Simulation summary

| Compound | Symmetry | Case | Method | Remark | Result | experiment |
|---|---|---|---|---|---|---|
| Ba | #229 | - | GGA-PBEsol | - | bulk modulus 9 GPa | bulk modulus = 10.3 GPa (bcc, 298 K, annealed) |
| ε-TiH2 | - | - | LAK | - | DOS near EF (about ±0.2 eV) 0.342 states/eV per atom | - |
| bcc K | - | at 2 GPa | LDA | - | DOS near EF (about ±0.2 eV) 0.693 states/eV per atom; average band velocity magnitude at EF 7.999 10⁵ m/s | - |
| wurtzite AlN | P63mc | - | LDA | - | hole effective mass (harmonic mean over directions) 0.682 m_e | - |
| MgPdBi | #216 | - | PET-OMAD-S (machine-learned potential) | - | VRH shear modulus G 24.53 GPa; Young's modulus (Voigt–Reuss–Hill average) 66.37 GPa; elastic stiffness c11 105.5 GPa; elastic stiffness c12 59.96 GPa; elastic stiffness c44 25.79 GPa; Poisson's ratio (Voigt–Reuss–Hill average) 0.353 | - |
| defect chalcopyrite CdGa2S4 | I-4 | at 6 GPa | PET-OMAD-S (machine-learned potential) | without LO-TO splitting | highest phonon wavenumber at q = 0 (without LO–TO splitting) 400 cm^-1 | CdGa2S4 (I-4) at ambient pressure: highest zone-centre phonon = 367 cm⁻¹ (infrared reflectivity) |
| B2NP | #115 | -1% uniaxial strain along [001] | r²SCAN | - | E(ε) − E(0) 1.373 meV atom⁻¹; uniaxial stress (tension positive) -4.761 GPa | - |
| D022 NbAl3 | #139 | +2% uniaxial strain along [110] | r²SCAN | doubtful | resistivity ρ at 300 K 25 uOhm cm | - |